Computed values

DFT-r2SCAN run on Ce2NiAs2 in P63/mmc, No. 194 finished: average volume per atom = 22.9 Å3/atom
r²SCAN+U run on RbV3O6 in P-1, No. 2 (remark: the magnetic order is undecided) finished: maximum magnetic moment on an individual atom = 1.37 μ_B, saturation magnetic polarisation Js = 0.31 T, ferromagnetic stabilization energy relative to the lowest competing magnetic order = 0.0 meV per magnetic atom
r²SCAN+U run on K4MnMo3O12 in P1, No. 1 finished: calculated electronic band gap = 2.65 eV
r²SCAN+rVV10 run on GaTeCl in Pnnm, No. 58 finished: exfoliation energy normalised by in-plane area = 15.4 meV/Å²
r²SCAN+U run on NiCoAlO4 in Imma, No. 74 finished: maximum magnetic moment on an individual atom = 1.68 μ_B, saturation magnetic polarisation Js = 0.00 T, ferromagnetic stabilization energy relative to the lowest competing magnetic order = -6 meV per magnetic atom
r²SCAN+rVV10 run on Na2LaGdTe4 in Cccm, No. 66 finished: net magnetic moment μ = 0.00 μ_B/atom
r²SCAN+U+rVV10 run on Ba2Cr(BO3)2 in C2/m finished: E_f = -2.86 eV per atom
DFT-HSE06 run on BaFe2OS2 in Pmmn finished: calculated electronic band gap = 2.89 eV
DFT-r2SCAN run on TiCoZnAl4 in P4/mmm, No. 123 finished: shear modulus of elasticity = 86 GPa, Young's modulus of elasticity = 210 GPa
DFT-r2SCAN run on PbGe2F10 in P-1 finished: net magnetic moment μ = 0.00 μ_B/atom
r²SCAN+U run on Mn2FeMoO6 in R3, No. 146 finished: maximum magnetic moment on an individual atom = 4.09 μ_B, saturation magnetic polarisation Js = 0.63 T, ferromagnetic stabilization energy relative to the lowest competing magnetic order = -94 meV per magnetic atom [measured: ordered moment = 4 μB (for Mn, 10 K, powder neutron diffraction)]
r²SCAN+U run on CaVF6 in Fm-3m, No. 225 finished: density = 2.48 g/cm³
DFT-r2SCAN run on YHfTaO6 in C2/c, No. 15 finished: E_f = -3.54 eV per atom
r²SCAN+U run on K2CoO3 in Cmme, No. 67 finished: density = 2.82 g/cm³, energy relative to competing phases = 35 meV atom⁻¹
r²SCAN+rVV10 run on WO3 in P21/c, No. 14 finished: K0 = 51 GPa
r²SCAN+rVV10 run on Na4Fe2BeAs4 in I-42m, No. 121 finished: net magnetic moment μ = 0.00 μ_B/atom
r²SCAN+rVV10 run on NaCrCl3 in Pnma, No. 62 finished: density = 2.86 g/cm³, crystal binding energy relative to isolated atoms = 3.48 eV per atom
r²SCAN+rVV10 run on LaSbAs in P4/nmm, No. 129 finished: average volume per atom = 27.4 Å3/atom
r²SCAN+rVV10 run on LiScCl2 in P63/mmc, No. 194 finished: calculated minimum direct band gap = 1.00 eV
PBE+U run on Ba2BiCoO6 in I4/mmm, No. 139 finished: calculated electronic band gap = 0.07 eV
DFT-r2SCAN run on LaAuS2 in R-3m, No. 166 finished: density = 5.33 g/cm³, energy relative to competing phases = 91 meV atom⁻¹, crystal binding energy relative to isolated atoms = 4.84 eV per atom
optB86b-vdW run on NaYBr4 in I41/a, No. 88 finished: net magnetic moment μ = 0.00 μ_B/atom
DFT-r2SCAN run on SrZrF6 in P42/m, No. 84 finished: average volume per atom = 15.2 Å3/atom
r²SCAN+rVV10 run on Au2P3 in C2/m, No. 12 finished: E_f = -0.14 eV per atom [measured: formation enthalpy = -23.3 kcal/mol (298 K)]